Computed values

AgMn (R-3m)
functional: DFT (LDA)
remark: not the ground state; doubtful: it includes the strain energy of another functional's geometry
ΔEf: 0.65 eV atom⁻¹

TaNbO5 (I4mm)
functional: DFT-PBEsol
ΔEf: -2.69 eV atom⁻¹

2H-WSe2 (P6_3/mmc), -1% (0001) biaxial strain
functional: optB88-vdW
strain energy: 2.930 meV atom⁻¹
mean in-plane stress σ∥ (positive = tensile): -2.227 GPa

ReSbBr (P-6m2)
functional: optB88-vdW
DOS within ~0.2 eV of EF: 1.013 states/eV per atom
spin polarisation in the vicinity of the Fermi level: 17.96 %
maximum local spin moment: 0.803 μB

Sn4Co3Au (C2/m)
functional: PET-OMat-S (machine-learned potential)
ΔEf: -0.07 eV atom⁻¹

GaIn6Sb7 (R3m), +0.8% (0001) biaxial strain
functional: DFT-PBE
remark: doubtful
DOS within ~0.4 eV of EF: 0.061 states/eV per atom

ordered Hf0.5Ti0.5O2 (I-4m2), -2.4% (001) biaxial strain
functional: DFT-PBEsol
atomic volume: 12.4 Å3/atom

skutterudite RhSb3, -2.4% (001) biaxial strain
functional: DFT (LDA)
atomic volume: 23.5 Å3/atom
experimental value: unstrained RhSb3 (Im-3): volume 24.59 Å³/atom (diffraction)